{"compound": "D019 Fe3Ga", "system": "[0001] axis strained uniaxially by -0.8%", "method": "HSE06", "N(E) within ~0.2 eV of E_F [states/eV per atom]": 0.387, "spin polarisation in the vicinity of the Fermi level [%]": -29.41, "largest on-site spin moment [Bohr magnetons]": 3.089, "experiment": "unstrained Fe3Ga (Fm-3m): ordered moment = 1.7 μB (for Fe)"}
{"compound": "Ba3SrTaNbO9", "space_group": "P3m1", "method": "r2SCAN+D3(BJ)-ATM", "remark": "doubtful: the cell and its end members may not have kept one structure", "Ba3SrTa2O9–Ba3SrNb2O9 mixing energy (P-3m1 endmembers as reference) [meV/atom]": -0.188}
{"compound": "La3YO", "space_group": "Pm-3m", "system": "at 0.5 GPa", "method": "r2SCAN", "min. optical phonon freq. at Γ (imag. as negative) [cm-1]": 87.44}
{"compound": "cubic TaRu3", "space_group": "Pm-3m", "method": "TM", "formation energy [eV per atom]": -0.2}
{"compound": "tetragonal HfTi2AlB", "space_group": "P4/mmm", "method": "r2SCAN", "formation energy [eV per atom]": -0.4}
{"compound": "CuZn2AlS4", "space_group": "I-42m", "method": "r2SCAN", "average volume per atom [Å³/atom]": 19}
{"compound": "tetragonal ordered Ba0.8Sr0.2Te", "space_group": "I4/mmm", "method": "PET-OMat-S (machine-learned potential)", "formation energy [eV per atom]": -1.8}
{"compound": "orthorhombic CaLaPdCu", "space_group": "Amm2", "method": "r2SCAN", "formation energy [eV per atom]": -0.5}
{"compound": "cubic LaYOs4", "space_group": "F-43m", "method": "PBEsol", "average volume per atom [Å³/atom]": 18}
{"compound": "orthorhombic Y3Ag2AuCu3In3", "space_group": "Imm2", "method": "r2SCAN", "N(E) within ~0.4 eV of E_F [states/eV per atom]": 0.351, "highest Γ-point phonon frequency of the simulation cell [cm-1]": 176.3, "YAgCuIn–YAuCuIn mixing energy (F-43m endmembers as reference) [meV/atom]": -0.738}
{"compound": "ZrMoGe4", "space_group": "Cmmm", "method": "PBEsol", "formation energy [eV per atom]": -0.3}
{"compound": "Zr7NbPd2", "space_group": "Amm2", "method": "PBEsol", "average volume per atom [Å³/atom]": 20}
{"compound": "tetragonal MoPtAl2", "space_group": "P4/mmm", "method": "PBEsol", "orientationally averaged ρλ figure of merit [10⁻¹⁶ Ω m²]": 11.39, "ρ_0λ within the basal plane [10⁻¹⁶ Ω m²]": 9.661, "ρ × λ parallel to the c axis [10⁻¹⁶ Ω m²]": 17.74, "VRH Poisson's ratio": 0.347, "polycrystalline longitudinal sound velocity [km s⁻¹]": 5.341, "polycrystalline transverse sound velocity [km s⁻¹]": 2.587}
{"compound": "trigonal Li2PbSe2", "space_group": "P-3m1", "method": "PET-OMAD-S (machine-learned potential)", "B_0 [GPa]": 38}
{"compound": "VInSbF6", "space_group": "P3", "system": "-1% biaxial strain in the (0001) plane", "method": "r2SCAN", "largest on-site spin moment [Bohr magnetons]": 2.358}
{"compound": "monoclinic ordered Co5Si0.5Ge0.5", "space_group": "C2/m", "method": "v2-sregTM", "N(E) within ~0.4 eV of E_F [states/eV per atom]": 1.041, "spin polarisation in the vicinity of the Fermi level [%]": -62.72, "largest on-site spin moment [Bohr magnetons]": 1.611}
{"compound": "CsZn4P2As", "space_group": "P4/mmm", "method": "HSE06", "density [g/cc]": 4.884, "avg. NN distance r_NN [Å]": 2.617, "lattice constant a [Å]": 4.132, "unit-cell parameter c [Å]": 10.58, "average distance from the Cs site to its 20 nearest neighbors [Å]": 4.001}
{"compound": "monoclinic Mg3Hg2Se3Te2", "space_group": "Cm", "method": "PBEsol", "remark": "without LO-TO splitting", "highest Γ-point phonon frequency [cm-1]": 290}
{"compound": "β-niobium monohydride", "method": "PET-OMAD-S (machine-learned potential)", "average volume per atom [Å³/atom]": 10}
{"compound": "orthorhombic GaAlNAs", "space_group": "P2221", "method": "OFR2", "remark": "doubtful: the average over energy may be far from the value at the Fermi level itself, and can even change the other way", "N(E) within ~0.2 eV of E_F [states/eV per atom]": 0.167}
{"compound": "cubic Gd3ScC", "space_group": "Pm-3m", "system": "using the Gd3ScO cell parameters", "method": "MACE-MPA-0 (machine-learned potential)", "remark": "without LO-TO splitting", "highest Γ-point phonon frequency [cm-1]": 246}
{"compound": "tetragonal Zr3Au", "space_group": "P4/mmm", "system": "using the Nb3Au cell parameters", "method": "LDA", "N(E) within ~0.2 eV of E_F [states/eV per atom]": 1.030, "mean Fermi speed [10⁵ m/s]": 3.612}
{"compound": "orthorhombic NiInSn", "space_group": "Ima2", "method": "HSE06", "average volume per atom [Å³/atom]": 18}
{"compound": "trigonal InGa2N2As", "space_group": "P3m1", "system": "under biaxial strain of +3.6% in the (10-10) plane", "method": "HSE06", "N(E) within ~0.2 eV of E_F [states/eV per atom]": 0.067, "strain energy per atom [meV/atom]": 26.04, "direction-averaged in-plane stress σ_ip (positive for tension) [GPa]": 7.149}
{"compound": "orthorhombic Nb5In3", "space_group": "Cmmm", "method": "PBEsol", "min. optical phonon freq. at Γ (imag. as negative) [cm-1]": 104.4}
{"compound": "orthorhombic YAlO3 (yttrium orthoaluminate)", "space_group": "Pmc21", "method": "r2SCAN+rVV10", "average volume per atom [Å³/atom]": 11, "experiment": "YAlO3 (P63/mmc): volume = 12.34 Å³/atom (diffraction)"}
{"compound": "orthorhombic HfZr2Nb6Mo3", "space_group": "Cmmm", "method": "PBEsol", "average volume per atom [Å³/atom]": 18}
{"compound": "Ba4SSe3", "space_group": "Cmmm", "system": "-2.4% biaxial strain in the (100) plane", "method": "r2SCAN", "min. optical phonon freq. at Γ (imag. as negative) [cm-1]": 50.50, "average high-frequency dielectric constant": 4.744, "n_avg (long-wavelength limit, mean over directions)": 2.178}
{"compound": "orthorhombic Co4HfNbSi4", "space_group": "Cmmm", "method": "HSE12s", "calculated band-gap energy [eV]": 0.0}
{"compound": "CdAl5", "space_group": "P-1", "method": "PBEsol", "remark": "doubtful: the cells may differ in a second way, such as a distortion that only some of them made, so their differences needn't come from the stated change", "N(E) within ~0.2 eV of E_F [states/eV per atom]": 0.345, "Drude plasma energy ħω_p averaged over directions [eV]": 10.11, "orientationally averaged ρλ figure of merit [10⁻¹⁶ Ω m²]": 6.516}
{"compound": "monoclinic Sr2SnPbSi", "space_group": "Pm", "method": "SCAN+rVV10", "N(E) within ~0.2 eV of E_F [states/eV per atom]": 0.373}
{"compound": "ZrV5Au2", "space_group": "P-4m2", "method": "PBEsol", "polycrystalline longitudinal sound velocity [km s⁻¹]": 5.141, "polycrystalline transverse sound velocity [km s⁻¹]": 2.538, "Debye temperature Θ_D from the average sound velocity [K]": 344.0}